Calculations on In3AlO6 (R3) (-2.4% biaxial strain in the (10-10) plane) with PBE yield an electron effective mass of 0.20 m₀.

Calculations on ScGeSbTe4 (I-4m2, #119) with PET-MAD-S 1.6 (machine-learned potential) yield a cell volume per atom of 30.5 Å³/atom.

With HSE06, we obtain for an ultrathin sheet of ScSbSeTe2 (+4% biaxial strain in its plane) a computed band gap of 1.47 eV.

With PBE+U, we obtain for TlNi5F12 (Cmmm, #65) a maximum site-projected spin moment of 1.840 Bohr magnetons.

Calculations on FeMnLa2Si2 (P-4m2, #115) with PBEsol yield a density of electronic states g(E) within roughly 0.2 eV on either side of the Fermi level of 1.050 states/eV per atom, a spin polarization near EF of -45.13 % and a maximum site-projected spin moment of 1.648 Bohr magnetons.

With LDA, we obtain for Pd2SrAs2 (I4/mmm, #139) a lowest zone-center optical phonon frequency (negative if imaginary) of 28.50 cm^-1.

Calculations on Fe2Ni (Fm-3m, #225) with PBE yield a cell volume per atom of 13.8 Å³/atom.

Calculations on GaIn3P4 (P-43m, #215) with PET-OMat-S (machine-learned potential) yield a bulk modulus of 62 GPa.

With PBEsol, we obtain for WSnO5 (Pmc21, #26) an ε(0) of 8.7.

Calculations on Al9Co2Eu (P6/mmm, #191) with MACE-MPA-0 (machine-learned potential) yield a cell volume per atom of 17.4 Å³/atom. In experiments on it, the volume is 17.40 Å³/atom (293 K, diffraction).

Calculations on hcp aluminum with PBEsol yield a cell volume per atom of 16.4 Å³/atom. Measurements on Al (Fm-3m) find a volume of 16.60 Å³/atom (diffraction).

Calculations on CrLaRbO4 (Pbcm, #57) with r²SCAN yield a maximum site-projected spin moment of 2.040 Bohr magnetons.

With PBEsol, we obtain for SnGeSi4O12 (C2, #5) (-2.4% biaxial strain in the (001) plane) a cell volume per atom of 13.1 Å³/atom.

Calculations on ScGaAl2N4 (Pm) (-0.8% biaxial strain in the (001) plane) with HSE06 yield a computed lowest direct bandgap of 4.543 eV.

Calculations on HoRh3Ni3Si4 (P-6m2) with PBE yield a cell volume per atom of 13.7 Å³/atom.

With LDA, we obtain for a sheet of TaSnS4 (+2.4% biaxial strain in its plane) (remark: doubtful) a strain energy Es of 10.54 meV/atom.